With rev-vdW-DF2, we obtain for La2GeBr2 in R-3m an elastic constant C33 of 27.29 GPa, an elastic constant C44 of 9.51 GPa and a Poisson's ratio (Hill average) of 0.263.
Calculations on ordered Zr0.5Ti0.5O2 in P2/c (+2.4% (001) biaxial strain) with PET-OMat-S (machine-learned potential) yield an energy relative to the unstrained cell of 11.41 meV/atom and a mean in-plane stress, positive in tension of 5.830 GPa.
Calculations on a sheet of Bi3In2GaSe6Te3 with hybrid DFT (HSE06) yield a calculated smallest direct gap of 1.507 eV.
Calculations on CoNiGeSi in Pmm2 ((100) plane strained biaxially by -3%, remaining dimensions unchanged) with DFT (r2SCAN) yield a mean Fermi velocity of 3.377 10⁵ m/s and a mean in-plane stress, positive in tension of -15.53 GPa.
Calculations on VAl2 in P6/mmm with MACE-MPA-0 (machine-learned potential) yield a volume of 14.6 Å³/atom.
Calculations on BiTaO4 in I41/a with DFT (r2SCAN) (remark: doubtful: it includes the strain energy of another functional's geometry) yield an energy relative to the Cmmm structure of -122.5 meV/atom.
Calculations on hcp Tc in P63/mmc (+2.4% uniaxial strain along [1-100]) with DFT (r2SCAN) yield a volume of 14.4 Å³/atom. Measurements on unstrained Tc (P63/mmc) find a volume of 14.30 Å³/atom (diffraction).
With DFT-PBE, we obtain for a two-dimensional structure of ordered W0.5Mo0.5Te2 an electron affinity of 3.71 eV.
Calculations on RbGa3 in I-4m2 (-2.4% (100) biaxial strain) with DFT-PBE yield an energy relative to the unstrained cell of 5.784 meV/atom and a mean in-plane stress, positive in tension of -1.486 GPa.
Calculations on CoNiSi4 in P4/mmm (+1.5% (001) biaxial strain) with LAK yield a density of states within about 0.2 eV of the Fermi level of 0.170 states/eV per atom.
With DFT-PBEsol, we obtain for Sc2TaNbO8 in I-4 (-3% biaxial strain in the (001) plane, other dimensions held) a mean electron mass of 3.29 m_e.
Calculations on Tl3Cl2Br in P-6m2 with MACE-MPA-0 (machine-learned potential) yield a lowest optical phonon at the zone centre (negative if imaginary) of 19.79 cm⁻¹.
With DFT (LDA), we obtain for Zr2CN in Pmmn (remark: doubtful: it includes the strain energy of another functional's geometry) an energy relative to the Pm order of -3.207 meV/atom.
Calculations on GeHfO4 in P21/m (under uniaxial strain of +3% in the [100] direction) with SevenNet-l3i5 (machine-learned potential) (remark: doubtful) yield an energy relative to the unstrained cell of 3.609 meV/atom and a uniaxial stress, positive in tension of 2.213 GPa.
With DFT-PBE, we obtain for Zr3Ge3N8 in R-3m a lowest optical phonon at the zone centre (negative if imaginary) of -76.52 cm⁻¹.
Calculations on Li5F3Cl2 in R-3m (under 1.5 GPa pressure) with rev-vdW-DF2 yield a hole mass (harmonic mean over directions) of 0.845 m_e.
Calculations on LaB6 in Pm-3m with DFT-PBEsol yield a volume of 10.1 Å³/atom. When it is measured, the volume is 10.26 Å³/atom (diffraction).
With DFT-PBEsol, we obtain for NiGe in P63/mmc a bulk modulus of 158 GPa.
With optB88-vdW, we obtain for VWS2Se2 in P-6m2 a net moment of 0.12 μB/atom.
Calculations on Al4PAs3 in Amm2 with DFT-PBEsol yield a volume of 22.3 Å³/atom.
Calculations on HfTi5N6 in C2/m (-0.8% (010) biaxial strain) with PET-MAD-S 1.6 (machine-learned potential) yield an energy relative to the unstrained cell of 1.823 meV/atom and a mean in-plane stress, positive in tension of -3.782 GPa.
With DFT-PBEsol, we obtain for a two-dimensional structure of SnSiS2Se2 (biaxial strain ε_∥ = +2.4%) (remark: doubtful) an electron affinity of 5.74 eV.
With DFT-PBEsol, we obtain for Ba3B6Ge2O16 in P-1 ((001) plane strained biaxially by +2%, remaining dimensions unchanged) a mean distance to the nearest neighbour of 1.608 Å, a shortest distance from O to its first shell of neighbours of 1.348 Å and a longest distance from O to its first shell of neighbours of 1.523 Å.
Calculations on SrPbTi2O6 in I-42m with SevenNet-0 (machine-learned potential) (remark: without LO-TO splitting) yield a top optical phonon of 774 cm-1.
Calculations on Bi3Se4 in R-3m (uniaxially strained by +1.6% along [1-100], zero transverse strain) with r²SCAN+rVV10 yield a density of states within about 0.2 eV of the Fermi level of 0.357 states/eV per atom and a uniaxial stress, positive in tension of 0.956 GPa.
With PBE+D3(BJ), we obtain for KF in Fm-3m (-1% uniaxial strain along [001]) a static permittivity of 5.8. In experiments on unstrained KF (Fm-3m), the static permittivity is 5.514 (300 K).
With rSCAN, we obtain for TiTaRu4 in F-43m (remark: doubtful: it includes the strain energy of another functional's geometry) an energy of formation of -0.11 eV/atom.
Calculations on HGaO2 in Pmn21 (in the HAlO2 lattice) with DFT-PBE yield a mean distance to the nearest neighbour of 1.357 Å and a mean distance from the Ga site to its 6 nearest neighbours of 1.958 Å.
With PBE+D3(BJ), we obtain for InGa3SeS3 in P3m1 (under uniaxial strain of -2% in the [0001] direction) a calculated smallest direct gap of 0.946 eV.
With optB88-vdW, we obtain for AuCuSn8 in C222 an energy of formation of 0.07 eV/atom.
Calculations on LiFeS2O8 in P21 with PBE+U yield a lattice constant a of 4.882 Å, a lattice constant b of 8.442 Å, a lattice constant c of 6.932 Å and a β of the conventional cell of 96.00 °.
Calculations on Ca3TaO4 in Pm-3m with DFT (r2SCAN) yield a shear modulus (Hill average) of 87.03 GPa, a Young's modulus (Hill average) of 219.2 GPa, an elastic constant C11 of 305.2 GPa, an elastic constant C12 of 74.85 GPa, an elastic constant C44 of 72.06 GPa and a Poisson's ratio (Hill average) of 0.259.